How well do first-principles methods describe Na(H3PO4)(H2PO4) (P21/c)?

Volume. Measurements give 10.79 Å³/atom (diffraction). Calculations give 10.73 Å³/atom with r²SCAN.